First-principles data

Within LC-ωPBE, BaSrBiVO6 (#146) is found to have a computed smallest direct gap of 8.239 eV.

Within PBEsol, Rb4H3Cl (#221) is found to have a bulk modulus of 14 GPa.

Na3Ag2AuF6 (#12) ((001) in-plane biaxial strain of +0.8%) was studied in PBEsol, where its E_strained − E_unstrained equals 0.278 meV/atom and its direction-averaged in-plane stress σ_ip (positive for tension) equals 0.369 GPa.

Rh2In2Sn (P-3m1) was studied in MS-PBEl, where its ΔE_f equals -0.45 eV per atom.

SrMg2Y (#123) was studied in r2SCAN, where its ΔE_f equals -0.07 eV per atom.

Co2HfSi2 (#139) was studied in PET-OMAD-S (machine-learned potential), where its volume per atom equals 13.0 Å³/atom.

NbIrCoAl (#216) was studied in MN12-SX, where its total magnetic moment per atom equals 0.50 μB/atom.

InCl2I (#12) was studied in HSE06+D3, where its computed E_g equals 3.62 eV.

Within PET-OMat-S (machine-learned potential), ScZr2Zn6 (#191) is found to have a single-crystal elastic constant C44 of 49.71 GPa, a ν_H of 0.252, a speed of sound (longitudinal, polycrystalline) of 5.051 km s⁻¹, a transverse acoustic velocity v_T in polycrystalline form of 2.909 km s⁻¹ and a Debye temperature Θ_D from the average sound velocity of 370.7 K.

CaF2-type NiSi2 ((110) in-plane biaxial strain of -2.25%) was studied in vdW-DF3-opt2, where its volume per atom equals 13.0 Å³/atom. Experimentally, unstrained NiSi2 (Fm-3m) has a volume of 13.17 Å³/atom (diffraction).

Fr2CsBiH2F4 (#139) was studied in r2SCAN+D3(BJ), where its electron band mass equals 1.08 m_0.

Within PBEsol0, chalcopyrite CdSnAs2 is found to have a volume per atom of 27.4 Å³/atom.

Within r2SCAN, CrC4 (P4/mnc) is found to have a ΔE_f of 0.79 eV per atom.

ordered Ga0.5Al0.5As0.5Sb0.5 (#25) was studied in r2SCAN, where its a equals 4.184 angstrom, its lattice parameter b equals 4.189 angstrom, its lattice parameter c equals 5.917 angstrom, its calculated density equals 4.698 g cm⁻³, its average nearest-neighbor distance equals 2.529 angstrom and its shortest Ga–X distance (X in the first shell) equals 2.509 angstrom.

BeLi2Br4 (#121) was studied in M06-SX, where its volume per atom equals 25.6 Å³/atom.

half-Heusler ScAuSn (#216) (pressurized to 2 GPa) was studied in HSE06, where its computed E_g equals 0.32 eV.

SrNa2SiS3Se (#1) (lattice fixed to that of SrAg2SiS3Se) was studied in r2SCAN (remark: without LO-TO splitting), where its highest-frequency Γ mode without LO–TO splitting equals 503 cm^-1.

Ag3WO3F3 (#146) was studied in PBEsol, where its static k value equals 12.9.

Sn2PbSi (#122) was studied in PBEsol, where its volume per atom equals 31.9 Å³/atom.

Within HSE06, TaNb2Co2Mo (#65) (lattice fixed to that of TaNb2W2Mo) is found to have an electronic DOS in a window of about ±0.2 eV centered on the Fermi energy of 0.534 states/eV per atom, a spin polarization near E_F of -4.81 % and a maximum atom-resolved spin moment of 2.154 μ_B.

NbRhPtAg (#119) was studied in PBEsol, where its electronic DOS in a window of about ±0.2 eV centered on the Fermi energy equals 0.422 states/eV per atom, its Fermi-surface average of v_F equals 5.576 10⁵ m/s, its Hill-averaged shear modulus G_H equals 96.50 GPa, its E_VRH equals 255.1 GPa, its single-crystal elastic constant C11 equals 304.4 GPa and its single-crystal elastic constant C12 equals 197.7 GPa.

Within PET-OMAD-S (machine-learned potential), ordered Sr0.5Ca0.5O (#123) (pressurized to 8 GPa) is found to have a volume per atom of 14.3 Å³/atom.

ordered Ba0.5Ca0.5IrN (#115) was studied in HISS, where its computed E_g equals 0.00 eV.

Within MACE-MPA-0 (machine-learned potential), Ta2NbWRu2 (Cmmm) is found to have a lowest optical phonon frequency at Γ (imaginary shown as negative) of 92.47 cm^-1.